Computed values

GaHgMn₂ (P4/mmm, No. 123) by PBEsol => calculated density 10.76 g/cm³, mean nearest-neighbour (NN) spacing 2.730 Å, a 3.938 Å, c lattice constant 3.781 Å, mean distance d_avg of the 12 nearest atoms from the Hg site 2.748 Å
trirutile O₆Ta₂V, (001) biaxial strain, ε∥ = +3%, ε⊥ = 0 by r²SCANh (remark: not the ground state) => maximum site-projected spin moment 2.555 μB, median of the optical transition energies 6.651 eV
C6Al2Cl10N2S4 (P-1), at 0.5 GPa by HSE06+D3(BJ) (remark: doubtful) => conduction-band effective mass 2.09 m_e
Mo₂N₂NbSi (P4mm, No. 99) by TM => heat of formation -0.28 eV atom⁻¹
Co3Ag4Cu (P2/m) by r2SCAN (remark: doubtful: it includes the strain energy of another functional's geometry) => heat of formation 0.38 eV atom⁻¹
CaZn2O3 (Immm) by MGGAC => reciprocal of the direction-averaged inverse hole effective mass 1.166 m_e
AgC₂Na (P4₂/mmc, No. 131) by PBEsol => calculated density 3.028 g/cm³, mean nearest-neighbour (NN) spacing 1.887 Å, a 5.166 Å, c lattice constant 6.367 Å, mean distance d_avg of the 8 nearest atoms from the Na site 3.097 Å
γ-nitrogen (N) by r²SCAN+D3(BJ) (remark: doubtful) => reciprocal of the direction-averaged inverse hole effective mass 4.597 m_e
Sb2O3 (P21/m) by HSE06+D3(BJ) => calculated Eg (direct) 3.962 eV [experimental value: Sb2O3 (orthorhombic, Pccn): optical gap 3.3 eV]
MgPtSn (F-43m, No. 216) by PBEsol => volume 20.6 Å³ per atom
C₆H₁₄Cl₄CoP₂ (P2₁/c, No. 14) by r²SCAN+D3(BJ) => calculated density 1.894 g/cm³, mean nearest-neighbour (NN) spacing 1.351 Å, a 9.371 Å, lattice parameter b 7.136 Å, c lattice constant 18.30 Å, β (conventional cell) 90.89 deg
O₆PbSnTi₂ (Fm-3m, No. 225) by HSE06 => heat of formation -2.32 eV atom⁻¹
C6H12S2 (P-1), at 0.5 GPa by HSE06+D3 => maximum distance from S to its first-shell neighbors 1.791 Å, relative volume variation -5.280 %
Ga2Al2N3P (Cm), -2% uniaxial strain along [001] by PBEsol => density of electronic states g(E) within roughly 0.2 eV on either side of the Fermi level 0.023 states/eV per atom, elastic strain energy 3.124 meV atom⁻¹, stress along the uniaxial loading direction (positive for tension) -3.813 GPa
RuSb (Pnma, No. 62), +1.6% (010) biaxial strain by vdW-DF2 => density of electronic states g(E) within roughly 0.2 eV on either side of the Fermi level 0.983 states/eV per atom, elastic strain energy 4.416 meV atom⁻¹, mean in-plane stress σ∥ (positive = tensile) 2.238 GPa
Co₂Ni₃ (I4/mmm, No. 139) by revTPSS => density of electronic states g(E) within roughly 0.2 eV on either side of the Fermi level 0.882 states/eV per atom, spin polarisation near the Fermi level -67.04 %, maximum site-projected spin moment 1.731 μB
Cd₅Hg₂STe₆ (Cm, No. 8), -1.2% (001) biaxial strain by optPBE-vdW (remark: doubtful: the gap is so narrow that the bands may be crossed or inverted) => calculated Eg (direct) 0.096 eV
C₁₀H₆Br₂N₄ (P-1, No. 2) by r²SCAN+D4 => volume 12.3 Å³ per atom
Bi₄Hg₃La₃ (I-43d, No. 220) by MACE-MPA-0 (machine-learned potential) => volume 30.7 Å³ per atom
F₆HfInNa (P312, No. 149), +2% (10-10) biaxial strain by PBEsol => volume 18.5 Å³ per atom
inverse Heusler CoFe₂Ge, +1% (110) biaxial strain by PBEsol => volume 11.3 Å³ per atom
As₄Ga₃In₂Sb (I-4m2, No. 119), under uniaxial strain of +2% in the [100] direction by r2SCAN => elastic strain energy 2.881 meV atom⁻¹, stress along the uniaxial loading direction (positive for tension) 1.776 GPa
AmO2 (Fm-3m), +2.25% biaxial strain in the (001) plane by HSE06 => magnetization M 1.67 μ_B/atom
CuInCr4Se8 (F-43m), spins parallel by PBEsol => a 10.51 Å, calculated density 5.832 g/cm³, mean nearest-neighbour (NN) spacing 2.483 Å [experimental value: CuInCr4Se8 (cubic breathing-pyrochlore spinel, Cu/In ordered, F-43m): a = 10.555 Å (150 K, neutron powder diffraction)]